tetragonal HgAg₂GeTe₄ (I4̄, tetragonal) by HSE06+D3 → atomic volume 30.6 Å³/atom
monoclinic CdCu₂GeTe₂S₂ (C2, monoclinic) by r2SCAN meta-GGA → atomic volume 23.9 Å³/atom
monoclinic HgRbBr₃ (C2/c, monoclinic) by r²SCAN+rVV10 → atomic volume 34.7 Å³/atom
orthorhombic GaInN₂ (Pna2₁, orthorhombic) by r2SCAN meta-GGA → atomic volume 13.3 Å³/atom
La2Pt3Si (Pmm2) by revTPSS → atomic volume 21.8 Å³/atom
tetragonal PbSc₃ (I4/mmm, tetragonal) by r2SCAN meta-GGA → atomic volume 23.7 Å³/atom
V4Mo2O13 (C2/m) by r²SCAN+U → atomic volume 12.2 Å³/atom
orthorhombic Al₃Cu₂Pr₃ (Cmcm, orthorhombic) by r2SCAN meta-GGA → atomic volume 22.5 Å³/atom
rhombohedral GaTlF₆ (R3̄, rhombohedral) by r²SCAN+rVV10 → atomic volume 12.8 Å³/atom
orthorhombic TlBa₇O₁₆ (Fmm2, orthorhombic) by PBE0 → atomic volume 16.9 Å³/atom
La2ZnSi (P21/m) by r2SCAN meta-GGA → atomic volume 26.9 Å³/atom
thortveitite-type Mg₂As₂O₇ (C2/m, monoclinic) by r2SCAN meta-GGA → atomic volume 11.8 Å³/atom; vs measured: volume = 11.77 Å³/atom (diffraction)
tetragonal Al₂BaSi₂ (I4/mmm, tetragonal) by r2SCAN meta-GGA → atomic volume 23.0 Å³/atom; vs measured: Al2BaSi2 (Pnma): volume = 23.16 Å³/atom (298 K, diffraction)
orthorhombic ZrHf₂N₄ (Cmcm, orthorhombic) by r²SCAN+rVV10 → atomic volume 11.9 Å³/atom
antiperovskite SnCa₃O (Pm3̄m, cubic), no spin by r²SCAN+rVV10 → atomic volume 22.1 Å³/atom; vs measured: SnCa3O (Pm-3m): volume = 22.59 Å³/atom (diffraction)
TiRu4Al3 (Im-3m) by r2SCAN meta-GGA → atomic volume 13.5 Å³/atom
orthorhombic IrTeI (Pmmn, orthorhombic) by r²SCAN+rVV10 → atomic volume 28.6 Å³/atom
hexagonal La₅Si₃ (P6₃/mcm, hexagonal) by DFT-LDA → atomic volume 27.6 Å³/atom; vs measured: La5Si3 (I4/mcm): volume = 28.05 Å³/atom (diffraction)
trigonal Al₃Ir₂ (P3̄m1, trigonal) by r2SCAN meta-GGA → atomic volume 15.5 Å³/atom
rhombohedral Zr₄InTe₈ (R3̄m, rhombohedral) by r2SCAN meta-GGA → atomic volume 34.5 Å³/atom
Sc2Zr3Ge4 (Pnma) by r2SCAN meta-GGA → atomic volume 19.8 Å³/atom
tetragonal Bi₂CdBa (I4/mmm, tetragonal) by r²SCAN+rVV10 → atomic volume 33.4 Å³/atom
monoclinic Ga₄Pd₇Sm₃ (C2/m, monoclinic) by r2SCAN meta-GGA → atomic volume 18.2 Å³/atom
monoclinic AlFeO₄ (P2₁/c, monoclinic) by r2SCAN meta-GGA → atomic volume 8.9 Å³/atom
orthorhombic TaHfC (Pnma, orthorhombic) by revTPSS → atomic volume 14.7 Å³/atom
LaCo5P3 (Cmcm) by r2SCAN meta-GGA → atomic volume 13.1 Å³/atom
InSbSe (Pnma) by HSEsol → atomic volume 28.8 Å³/atom
triclinic VBi₈Sb₇O₃₂ (P1̄, triclinic) by r2SCAN meta-GGA → atomic volume 13.1 Å³/atom
orthorhombic Hf₂KN₃ (Cmcm, orthorhombic) by r2SCAN meta-GGA → atomic volume 15.6 Å³/atom
monoclinic Ge₂TeSe (Cm, monoclinic), no spin by r2SCAN meta-GGA → atomic volume 25.9 Å³/atom
tetragonal Sr₂TeF₂ (I4/mmm, tetragonal) by r2SCAN meta-GGA → atomic volume 22.8 Å³/atom
Ba8Zr7WO24 (Pm-3m) by r²SCAN0 → atomic volume 14.5 Å³/atom